DFT results

HfMo6Ta5 in Immm / r²SCAN / energy of formation: -0.15 eV per atom
ilmenite-type MnO3Zn / HSE / energy of formation: -1.62 eV per atom
Hf3Si2 in P4/mbm / r2SCAN+rVV10 / volume: 17.8 Å³ per atom
GeNiTa in Pnma / r²SCAN / bulk modulus: 218 GPa
CoNiSi4 in R-3m, dilute limit of Li doping / r²SCAN / heat of solution of Li: 0.28 eV / heat of solution of Li at saturation: 0.65 eV / change of volume by one atom of Li: 1.8 Å³
thortveitite-type Sc2Ge2O7 in C2/m / r2SCAN+rVV10 / density: 4.24 g/cm³ / energy above competing phases: 37 meV/atom / cohesive energy: 6.13 eV/atom
Sr3SbP in P21/c, start: r²SCAN / G₀W₀@r2SCAN / least direct gap by G0W0 from r2SCAN: 1.45 eV / excess of the least direct gap over the band gap by G0W0 from r2SCAN: 0.00 eV
Mg16O32Ti7Zr(0 0 1) surface in C2 / r²SCAN / surface energy: 1.26 J/m²
Cd2La2Zn15 in R-3m / r²SCAN / density: 7.64 g/cm³ / energy above competing phases: 14 meV/atom / cohesive energy: 1.96 eV/atom / states at Fermi level: 0.21 per eV per atom
As2Pd2Sr in I4/mmm / r2SCAN+rVV10 / net moment: 0.00 μB per atom
Gd3ScTa12O36 in Cm, (010) surface / r²SCAN / ionization potential: 6.89 eV
CaGa2Rh3 in P6/mmm / r²SCAN / adsorption energy of O by r2SCAN: -1.06 eV / adsorption energy of C by r2SCAN: 1.09 eV / adsorption energy of C less that of O by r2SCAN: 2.154 eV
Ru36B in P-3m1, no spin / r²SCAN / density: 12.26 g/cm³ / cohesive energy: 6.27 eV/atom / states at Fermi level: 0.81 per eV per atom
Hf4N4Sc in I4/m / RPBE / adsorption energy of H by RPBE: -0.294 eV
monoclinic Ga2S3 in Cc / HSE / theoretical least direct gap: 2.96 eV / theoretical band gap with spin-orbit coupling: 2.95 eV [experiment: band gap = 3.2 eV]
BiN27Sc18Y8 in P-3m1 / r2SCANh / net moment: 0.00 μB per atom
C16Co15O48Zn in R-3 / r2SCAN+U / largest atomic moment: 2.64 μB / magnetisation: 0.05 T / lead of parallel spins over the best other order: -6 meV per magnetic atom
MoGaGe in P3212, (2-1-12) surface / r²SCAN / surface energy: 1.90 J/m²
Ni5Sr2Zn12 in R-3m / r²SCAN / shear modulus: 43 GPa / Young's modulus: 110 GPa
Ir2Pd3 in R-3m, carbon interstitial (C_i) / r²SCAN / binding energy of one added C atom: -1.11 eV / volume that one added C atom takes up: 8.1 Å³ / change of the cell's net moment with one C atom added: 0.00 μB
La3PtSn(3 0 1) surface in Pnma / r2SCAN+rVV10 / work function: 2.77 eV
Sr3Te4 in C2/m / r2SCAN+rVV10 / volume: 38.4 Å³ per atom
Co4Ge4Zr3(0 1 1) surface in Immm / r²SCAN / work function: 3.80 eV
AlNd2Ni2(1 1 2) surface in Immm, spin polarisation off / r²SCAN / surface energy: 1.13 J/m²
Co3Fe8O16Zn in P1 / r²SCAN / volume: 10.4 Å³ per atom
monoclinic O3W in P2_1/c / r2SCAN+rVV10 / energy of formation: -2.33 eV per atom [experiment: formation enthalpy = -842.9 kJ/mol, or -2.184 eV/atom]
Na2CrF4 in P21/c / r2SCAN+U / volume: 12.6 Å³ per atom [experiment: volume = 12.92 Å³/atom (diffraction)]
Cu2GeTeS2 in Imm2 / r²SCAN / bulk modulus: 71 GPa
C4NbTi5 in C2/m, neon interstitial (Ne_i) / r²SCAN / binding energy of one added Ne atom: -3.90 eV / volume that one added Ne atom takes up: 8.7 Å³ / change of the cell's net moment with one Ne atom added: 0.77 μB
Ba2Bi3O9Rb in P-3m1 / r²SCAN / shear modulus: 73 GPa / Young's modulus: 183 GPa
Cd3V2O8 in Pmc21 / the study of doping limits (r2SCAN, against HSE06's band edges) / n-type doping limit below the conduction-band bottom: 0.71 eV / p-type doping limit above the valence-band top: 2.43 eV
In2SeTe(11-24) surface in P-6m2 / r²SCAN / surface energy: 0.47 J/m²